First-principles data

DFT (LDA) gives Ti3C2N (space group I4/mmm) a mean atomic volume of 9.5 Å3/atom.

DFT-r2SCAN predicts that the calcium cobalt germanide CaCo$_2$Ge$_2$ (space group I4/mmm, no. 139) has a mean atomic volume of 15.9 Å3/atom.

DFT-PBEsol gives the hafnium tantalum nitride Hf$_3$TaN$_4$ (space group P4/mmm, no. 123) a mean atomic volume of 11.2 Å3/atom.

DFT-PBEsol gives intermetallic LiTiRuBi (space group F$\bar{4}$3m, no. 216) a mean atomic volume of 15.9 Å3/atom.

MS-B86bl predicts that FeSb2 (space group I4/mcm) has a mean atomic volume of 20.0 Å3/atom. When FeSb2 (Pnnm) is measured, the volume is 20.32 Å³/atom (diffraction).

DFT (LDA) predicts that PbSO (space group P21212) has a mean atomic volume of 20.2 Å3/atom.

TM gives the chromium tin germanide Cr$_3$SnGe$_2$ (space group P6/mmm, no. 191) a mean atomic volume of 15.6 Å3/atom.

DFT-r2SCAN predicts that NbVMoO8 (space group Cm) has a mean atomic volume of 13.5 Å3/atom.

OFR2 gives intermetallic LaCu$_2$Ga$_3$ (space group P6/mmm, no. 191) a mean atomic volume of 16.8 Å3/atom.

DFT-HSE06 gives the strontium iridium germanide SrIrGe$_2$ (space group R$\bar{3}$m, no. 166) (+2.25% biaxial strain in the (0001) plane) a mean atomic volume of 21.6 Å3/atom.

DFT-r2SCAN predicts that ScSF (space group P4/nmm, no. 129) has a mean atomic volume of 13.7 Å3/atom.

DFT-r2SCAN gives KNaLiAsS$_4$ (space group I$\bar{4}$, no. 82) a mean atomic volume of 23.9 Å3/atom.

DFT-r2SCAN predicts that intermetallic BaPtInSn$_2$ (space group Imm2, no. 44) has a mean atomic volume of 27.1 Å3/atom.

PET-OMAD-S (machine-learned potential) gives intermetallic ZrPt$_2$Zn (space group Fm$\bar{3}$m, no. 225) a mean atomic volume of 16.2 Å3/atom.

DFT-PBEsol predicts that Li3RhO4 (space group Cmmm) (+2% biaxial strain in the (010) plane) has a mean atomic volume of 8.9 Å3/atom.

HSE06+D3(BJ) predicts that Ga$_6$Se$_5$S (space group P3m1, no. 156) (at 6 GPa) has a mean atomic volume of 20.6 Å3/atom.